Computed values

crystal, space group, case, functional, calculated min. direct gap [eV], measured
fluorite CdF2, "Fm-3m, No. 225", -, DFT-HSE06, 5.788, smallest direct gap 8.4 eV
zinc-blende GaAs, F-43m, +3% biaxial strain in the (001) plane, LAK, 0.517, unstrained GaAs (F-43m): band gap 1.42 eV (300 K)
Li3Bi, Fm-3m, on the lattice of Li3Sb, GLLB-SC, 2.137, -
BaAlGeH, "P3m1, No. 156", -1.6% uniaxial strain along [0001], DFT-PBEsol, 1.158, -